Q: What does mBJ give for zinc silicon nitride (space group R3̄m) (-1.6% isotropic strain within the (0001) plane)?
A: The directional harmonic mean hole mass ⟨1/mh*⟩⁻¹ is 0.727 m_e.

Task: estimate the PBEsol result for zinc-blende GaP (space group F-43m) (+1.2% biaxial strain in the (001) plane).
Answer: directional harmonic mean hole mass ⟨1/mh*⟩⁻¹ 0.197 m_e, G_VRH 52.39 GPa, Young's modulus (Voigt–Reuss–Hill average) 129.0 GPa, strain energy per atom 2.404 meV/atom and mean biaxial stress (tension positive) 1.548 GPa
Experimentally, unstrained GaP (F-43m) has a hole mass of 0.67 m_e (300 K), a shear modulus of 55.3 GPa (isotropic average of measured elastic constants) and a Young's modulus of 140 GPa.

Q: What does PBEsol+SOC give for trilithium arsenide (space group P6₃/mmc) (keeping the Li₃P lattice)?
A: The directional harmonic mean hole mass ⟨1/mh*⟩⁻¹ is 0.473 m_e.

Task: estimate the GLLB-SC result for Al₃P₂Sb (space group I4̄m2) (+0.8% isotropic strain within the (001) plane) (remark: doubtful).
Answer: directional harmonic mean hole mass ⟨1/mh*⟩⁻¹ 0.318 m_e

Q: What does mBJ give for hafnium oxysulfide (space group P2₁3)?
A: The directional harmonic mean hole mass ⟨1/mh*⟩⁻¹ is 0.700 m_e.

Task: estimate the PBE+U result for Cu₂SiO₃ (space group Cmc2₁) (remark: doubtful).
Answer: directional harmonic mean hole mass ⟨1/mh*⟩⁻¹ 2.056 m_e

Task: estimate the LDA result for Li₄IBr₃ (space group Pm3̄m) (remark: doubtful).
Answer: directional harmonic mean hole mass ⟨1/mh*⟩⁻¹ 0.625 m_e

Q: What does r2SCAN+D4 give for zinc-blende aluminum monophosphide (space group F4̄3m) (uniaxial strain ε = +1.6% along [001])?
A: The directional harmonic mean hole mass ⟨1/mh*⟩⁻¹ is 0.366 m_e, the strain energy per atom is 1.536 meV/atom and the uniaxial stress (+ tensile, − compressive) is 1.552 GPa.